According to HSE06, SiB6 in Pm-3m has a theoretical energy band gap of 0.48 eV. As measured, SiB6 (Pnnm) has a band gap of 0.5 eV (approximate). At the an optimally tuned hybrid with spin-orbit coupling level, tin hexaselenohypodiphosphate in No. 14 (geometry optimized at the r²SCAN+rVV10 level) shows a theoretical energy band gap of 1.81 eV. Experiment gives it a band gap of 1.73 eV (single crystal). According to PBE0, alpha-aluminum(III) oxide in No. 167 (geometry optimized with r2SCAN) has a theoretical energy band gap of 8.85 eV. In the lab, it shows a band gap of 9.0 eV (sapphire). At the PBE0 level, X2-yttrium oxyorthosilicate in No. 15 shows a theoretical energy band gap of 7.21 eV. In experiments on it, the optical gap is 6.69 eV (8 K). According to G₀W₀@HSE06, chalcopyrite cadmium silicon diarsenide (geometry optimized with r2SCAN) has a theoretical energy band gap of 1.66 eV. When it is measured, the band gap is 1.6 eV. At the G₀W₀@r2SCAN with spin-orbit coupling level, Cr2O3 in R-3c (on the r2SCAN+U structure) shows a theoretical energy band gap of 3.44 eV. Experimentally, it has a band gap of 3.4 eV. According to HSE06, alpha-anhydrous sodium tetraborate has a theoretical energy band gap of 6.36 eV. At the rev-vdW-DF2 level, Ba2GdInSe5 in Cmc21 shows a theoretical energy band gap of 0.98 eV. In the lab, it shows a band gap of 2.24 eV (diffuse reflectance). According to DD-r2SCANH with spin-orbit coupling, bismuth tellurium chloride in No. 186 (geometry optimized at the r²SCAN+rVV10 level) has a theoretical energy band gap of 0.99 eV. Experiment gives it a band gap of 0.7 eV (polar hexagonal layered, optical spectroscopy). According to DD-r2SCANH with spin-orbit coupling, Na2ZnGe2Se6 in No. 140 (geometry optimized at the r²SCAN+rVV10 level) has a theoretical energy band gap of 2.62 eV. Measurements on Na2ZnGe2Se6 (tetragonal) find a band gap of 2.36 eV. According to G₀W₀@HSE06, CsCl-type thallium monobromide (geometry optimized at the r²SCAN+rVV10 level) has a theoretical energy band gap of 3.39 eV. In the lab, it shows a band gap of 2.68 eV. At the HSE06 with spin-orbit coupling level, trigonal tellurium in No. 152 (geometry optimized at the r²SCAN+rVV10 level) shows a theoretical energy band gap of 0.38 eV. Measurements on it find a band gap of 0.33 eV (hexagonal). According to r2SCANh, CsNbB2O6 in No. 31 (geometry optimized with r2SCAN) has a theoretical energy band gap of 4.64 eV. At the evGW0 level, K2S in Fm-3m (on the r2SCAN+rVV10 structure) shows a theoretical energy band gap of 4.65 eV. According to HSE06, scheelite-type lead tungsten oxide in No. 88 has a theoretical energy band gap of 4.59 eV. Experiment gives it a band gap of 3.9 eV (scheelite). According to mBJ, Pb3Bi(PO4)3 in Cc (on the r2SCAN structure) has a theoretical energy band gap of 5.07 eV.